DFT results

GeIn3SbS7 [P3m1], using the GeBi3SbS7 cell parameters; r²SCAN; calculated lowest direct bandgap: 1.031 eV
ordered Ge0.5Si2.5N4 [R-3m]; HSE06@PBE; calculated lowest direct bandgap: 3.750 eV
ordered Hf0.5Ti0.5SiO4 [Pmmm]; PBEsol; calculated lowest direct bandgap: 1.545 eV
ordered Ga0.375Al0.625N [Cm]; MS2; calculated lowest direct bandgap: 3.503 eV
Cs2S [Fm-3m]; rSCAN; calculated lowest direct bandgap: 2.783 eV
Ba2LaTaO6 [R-3]; GW (G₀W₀@PBE); calculated lowest direct bandgap: 5.083 eV
PbSnHfTiO6 [F-43m], at 3 GPa; HSE03 (remark: doubtful: the step to a band edge, which was taken from another method's bands, may not hold here); calculated lowest direct bandgap: 3.220 eV
Na3WN3 [Cc], +1.5% biaxial strain in the (010) plane, other dimensions held; PBEsol; calculated lowest direct bandgap: 1.620 eV
GaAlO3 [R-3], [0001] axis strained uniaxially by +2.4%; HSE06@PBE; calculated lowest direct bandgap: 5.378 eV; vs measured: GaAlO3 (alloy, R-3c): band gap = 6.45 eV (film, XPS energy-loss onset)
LiMg6GaO8 [P4/mmm]; HSE06@PBE; calculated lowest direct bandgap: 4.562 eV
HfGe4SiN8 [R3m]; PBE+rVV10L; calculated lowest direct bandgap: 1.532 eV
ZnBi2Te4 [R-3m]; AM05 (remark: doubtful: the gap is so narrow that the bands may be crossed or inverted); calculated lowest direct bandgap: 0.326 eV
ordered Ba0.5Sr0.5TiO3 [Amm2], +3% biaxial strain parallel to (001); LDA; calculated lowest direct bandgap: 2.158 eV; vs measured: Ba0.5Sr0.5TiO3 (alloy, Pm-3m): smallest direct gap = 3.96 eV (film, optical transmittance)
Pt2SSe3, sheet; HSE06; calculated lowest direct bandgap: 2.217 eV
RbBrF6 [R-3]; vdW-DF-C09; calculated lowest direct bandgap: 3.676 eV
WMo2S6 [P3m1], [11-20] axis strained uniaxially by +1%; PBE0@PBE; calculated lowest direct bandgap: 2.755 eV